Computed values

compound & symmetry & theory & result & measured \\
\hline
LiTl$_2$ & I4/mmm & r²SCAN with the coupling to phonons & linear specific heat coefficient at the r2SCAN level 4.56 mJ/(mol K²) & - \\
AlPS4 & P-42m & optB86b-vdW & calculated energy gap 1.63 eV & - \\
RbLuZnF6 & F-43m & r²SCAN & mean atomic volume 16.1 Å³ per atom & - \\
Ba$_2$YCl$_7$ & P2$_1$/c & r²SCAN+rVV10 & magnetic moment 0.00 μ_B/atom & - \\
elpasolite K$_2$NaScF$_6$ & Fm$\bar{3}$m & r²SCAN+rVV10 & mean atomic volume 14.7 Å³ per atom & volume = 15.20 Å³/atom (diffraction) \\
NaInSe$_2$ & Fdd2 & r²SCAN+rVV10 & density 4.63 g/cm^3; cohesive energy of the solid 3.27 eV/atom & - \\
wurtz-kesterite Li$_2$ZnGeSe$_4$ & - & r²SCAN+rVV10 & formation enthalpy -0.89 eV/atom & - \\
PdPtSeBr$_2$ & Cm & HSE & calculated energy gap 1.64 eV & - \\